First-principles data

formula & symmetry & system & measured & functional & net magnetic moment μ [μB/atom] \\
\hline
HfNiAu3 & Pnma & - & - & DFT-PBE & 0.00 \\
vanadium dioxide & I4/mmm & -0.5% equibiaxial strain in (100) & - & DFT-r2SCAN & 0.33 \\
brownmillerite-type GaMnSr2O5 & - & - & - & DFT-r2SCAN & 0.44 \\
La2FeSnS6 & Fm-3m & - & - & RPBE & 0.17 \\
CsCl-type cobalt monosilicide & - & using the CoAl cell parameters & - & DFT-PBE & 0.33 \\
potassium beryllium gadolinium fluoride (KBeGdF6) & P21/m & - & - & PBE+U & 0.78 \\
hcp cobalt & - & - & saturation moment per atom 1.72 μB (bulk) & DFT-PBE & 1.59 \\
barium nickel fluoride & Cmc21 & +1.5% strain along [100], no Poisson relaxation & - & LAK & 0.33 \\
manganese disulfide & Pnnm & +1.5% [100] uniaxial strain & - & DFT-PBE & 0.00 \\
neodymium nickel oxide (Nd2NiO4) & I4/mmm & +1% equibiaxial strain in (110) & - & DFT-PBEsol & 0.80 \\
tetranickel nitride & Pm-3m & - & - & DFT-r2SCAN & 0.38 \\
potassium copper vanadium nitride (KCuVN2) & P-4m2 & - & - & DFT-r2SCAN & 0.20 \\
bismuth nickel fluoride (BiNi3F12) & Im-3m & - & - & DFT-r2SCAN & 0.40 \\
Fe2CuNi5 intermetallic & Pmmm & +0.5% equibiaxial strain in (001) & - & RPBE & 1.13 \\
FeNi2 intermetallic & Fd-3m & - & FeNi2 (alloy, Fm-3m): saturation moment per atom 1.444 μB (2 K, SQUID) & LAK & 1.45 \\
manganese iron germanide (MnFeGe2) & P6/mmm & - & - & DFT (LDA) & 0.65 \\